Al₆P₂As₃Sb [Cm]; HSE06@PBE; calculated smallest direct gap 2.128 eV
CdHgAsI [R3m], (11-20) surface, 6.9 Å film; DFT (PBEsol); calculated smallest direct gap 1.592 eV
(100) ordered Ba₀.₅Sr₀.₅F₂ surface [Pmn2₁], 4.0 Å thick film; DFT (PBE); calculated smallest direct gap 6.402 eV
Sc4InN5 [Immm], (010) surface, 4.5 Å film; r2SCAN meta-GGA; calculated smallest direct gap 1.474 eV
(010) ordered Ga₀.₅Al₀.₅As surface [Cm], 4.0 Å thick film; MS2; calculated smallest direct gap 2.175 eV
BiSbSeTe₂ [R3m], atomically thin sheet, 1L nanosheet; HSE06@PBE; calculated smallest direct gap 1.440 eV
(112̄0) In₂NP surface [P3m1], 5.8 Å thick film; HSE06 hybrid DFT; calculated smallest direct gap 1.467 eV
(001) RbBSe₃ surface [P2₁/c], 5.9 Å thick film; HSE06@PBE; calculated smallest direct gap 2.599 eV
Sn2SSe [R-3m], (11-20) surface, 8.3 Å film; HSE06@PBE; calculated smallest direct gap 1.299 eV
(100) ordered Al₀.₅Ga₀.₅N surface [P4̄m2], 4.7 Å thick film; DFT (PBEsol); calculated smallest direct gap 1.562 eV
(100) tetragonal HfO₂ surface, 8.9 Å thick film; HSE06@PBE; calculated smallest direct gap 4.904 eV; vs experiment: bulk HfO2 (monoclinic, P21/c): smallest direct gap = 5.61 eV (powder, 300 K, diffuse reflectance)
LaTaO4 [P2/c]; r2SCAN meta-GGA; calculated smallest direct gap 4.694 eV